{"formula": "ordered Ta0.5Nb0.5N", "sg": "Pc, no. 7", "xc": "DFT-PBEsol", "shear modulus (VRH average) [GPa]": 260.2, "Hill-averaged Young's modulus [GPa]": 626.1, "frequency of the highest optical mode at Γ in the computed cell [cm-1]": 600.8, "ΔH_mix relative to NbN (I41md) and TaN (I41md) [meV atom⁻¹]": -3.180, "Poisson's ratio (Hill)": 0.203, "polycrystalline longitudinal sound velocity [km s⁻¹]": 7.704}
{"formula": "Al6AsP2Sb3", "sg": "Cm, no. 8", "xc": "PET-OMat-S (machine-learned potential)", "shear modulus (VRH average) [GPa]": 32.21, "Hill-averaged Young's modulus [GPa]": 81.62, "frequency of the highest optical mode at Γ in the computed cell [cm-1]": 396.4, "ΔH_mix relative to Al2AsSb (R3m) and Al2PSb (R3m) [meV atom⁻¹]": -0.857}
{"formula": "Sc2BiAlO6", "sg": "R3", "xc": "SevenNet-0 (machine-learned potential)", "shear modulus (VRH average) [GPa]": 60.88, "Hill-averaged Young's modulus [GPa]": 161.2, "elastic tensor component C11 [GPa]": 254.5, "elastic tensor component C12 [GPa]": 127.3, "elastic tensor component C13 [GPa]": 104.1, "elastic tensor component C33 [GPa]": 204.8}
{"formula": "diamond cubic silicon", "sg": "Fd-3m, no. 227", "xc": "DFT (r2SCAN)", "shear modulus (VRH average) [GPa]": 69.28, "Hill-averaged Young's modulus [GPa]": 168.0, "elastic tensor component C11 [GPa]": 168.6, "elastic tensor component C12 [GPa]": 61.85, "elastic tensor component C44 [GPa]": 82.47, "Poisson's ratio (Hill)": 0.213, "expt.": "shear modulus = 68.9 GPa, Young's modulus = 160 GPa (298 K), C11 = 165.64 GPa (diamond, single crystal), C12 = 63.9 GPa (diamond cubic, single crystal, 300 K, picosecond acoustics phonon imaging), C44 = 79.6 GPa (diamond, single crystal, pure), Poisson's ratio = 0.23 (substrate)"}